Calculated properties

| formula | symmetry | system | lab value | method | remark | result |
|---|---|---|---|---|---|---|
| tantalum molybdenum telluride (TaMoTe$_{4}$) | P$\bar{6}$m2 | neutral Te$_{\mathrm{Mo}}$ defect, 24 atoms per supercell | - | rev-vdW-DF2 | doubtful | density of states within about 0.4 eV of the Fermi level 0.693 states/eV per atom |
| MoSeS | P-3m1 | sheet, 4 layers | MoSeS (P3m1): optical gap 1.78 eV (film, 1 layer, 0 K, photoluminescence of the neutral exciton) | LDA | - | calculated band gap 0.6 eV |
| wurtzite AlN | P6$_{3}$mc | - | volume 10.43 Å³/atom (diffraction) | PET-OMAD-S+D3(BJ) (machine-learned potential) | - | volume 10 Å³/atom |
| indium gallium selenide (In$_{5}$GaSe$_{6}$) | - | two-dimensional crystal | - | PBE0@PBE | doubtful | ionization energy 6.8 eV |
| W$_{6}$Mo intermetallic | R$\bar{3}$ | - | - | MS2 | - | density of states within about 0.2 eV of the Fermi level 0.444 states/eV per atom |
| titanium oxide (TiO$_{2}$) | Pnma | neutral Va$_{\mathrm{O}}$ defect (3-fold site), 24-atom cell, O-rich growth conditions | - | PBE | - | formation energy 5.1 eV |
| Ti2NBr | P-6m2 | C substituting for N, under -1% of biaxial strain in the (0001) plane (on the ordered crystal's own axes), 1 in 9 | - | PBEsol | - | lattice constant a 3.035 Å; lattice constant c 6.499 Å; mean distance from the doped site to its 6 nearest neighbours 2.175 Å; change in volume per atom 0.123 % |
| HfTiTe10 | Amm2 | - | - | PBE | doubtful: it includes the strain energy of another functional's geometry | formation energy -0.4 eV/atom |
| CdZn$_{5}$STe$_{5}$ | P3m1 | Al$_{\mathrm{Cd}}$ defect, 1 in every 4 substituted | - | SevenNet-0+D3(BJ) (machine-learned potential) | - | substitution energy -0.4 eV |
| In$_{2}$AlSb$_{2}$As | P3m1 | (11$\bar{2}$0)-oriented surface, slab thickness = 4.4 Å | - | PBE | - | calculated band gap 1.4 eV |
| cubic ZnTe | - | (110)-oriented surface, slab thickness = 4.4 Å | ZnTe (F-43m): electron affinity 3.53 eV | PBE | - | electron affinity 3.1 eV |
| BiSbTe$_{2}$ | P3m1 | Mo$_{\mathrm{Sb}}$ defect (site 3 of 3), 1 in every 9 substituted | - | PBE+D3(BJ) | doubtful | net spin moment of the cell 3 μB |
| WMoO6 | P4cc | Nb substituting for W, 1 in 4 | - | PBE | - | lattice constant a 5.349 Å; lattice constant c 8.184 Å; mean distance from the doped site to its 5 nearest neighbours 1.940 Å; change in volume per atom 3.162 % |
| CoAgAl$_{4}$ intermetallic | R$\bar{3}$m | - | - | r2SCAN | doubtful: it includes the strain energy of another functional's geometry | formation energy -0.1 eV/atom |
| NbW$_{3}$Te$_{6}$S$_{2}$ | - | two-dimensional crystal | - | PBEsol | - | density of states within about 0.4 eV of the Fermi level 0.513 states/eV per atom; energy of mixing from W2Te3S and Nb2Te3S as such sheets 11.69 meV/atom |
| magnesium zinc oxide (Mg$_{2}$ZnO$_{3}$) | P$\bar{3}$m1 | neutral Va$_{\mathrm{O}}$ defect (next to 3 Mg and 3 Zn), 24-atom simulation cell, with respect to the elemental phases | - | MACE-MPA-0 (machine-learned potential) | - | formation energy 5.7 eV |
| Sr2PdPt3 | R-3m | - | - | PET-OMat-S (machine-learned potential) | - | bulk modulus 104 GPa |
| magnesium zinc oxide (Mg$_{3}$Zn$_{2}$O$_{5}$) | C2/m | (100)-oriented surface, slab thickness = 13.0 Å | - | PBEsol | - | electron affinity 4.0 eV |
| indium gallium aluminum arsenide (InGaAlAs$_{3}$) | P3m1 | (11$\bar{2}$0)-oriented surface, slab thickness = 6.3 Å | - | PBE | - | mean distance to the nearest neighbour 2.507 Å; distance between the film's outermost nuclei 4.914 Å; shortest distance between two atoms 2.455 Å |
| InGaAsSb | P3m1 | - | - | PBE | - | lattice constant a 4.373 Å; lattice constant c 14.45 Å |
| WMoSe$_{2}$Te$_{2}$ | Pmn2$_{1}$ | two-dimensional crystal, 3-layer slab | - | PET-MAD-S 1.6+D3(BJ) (machine-learned potential) | - | cleavage energy 0.5 J/m2 |
| Ge$_{2}$TeSe | - | two-dimensional crystal | - | WC | doubtful: it includes the strain energy of another functional's geometry | energy of mixing from GeSe and GeTe as such sheets 12.53 meV/atom |
| Si2SnGe | P4/mmm | - | - | r2SCAN | - | density of states within about 0.4 eV of the Fermi level 0.535 states/eV per atom |
| Mg$_{3}$ZnSi$_{4}$N$_{8}$ | P1 | - | - | PBE | doubtful: it includes the strain energy of another functional's geometry | formation energy -1.1 eV/atom |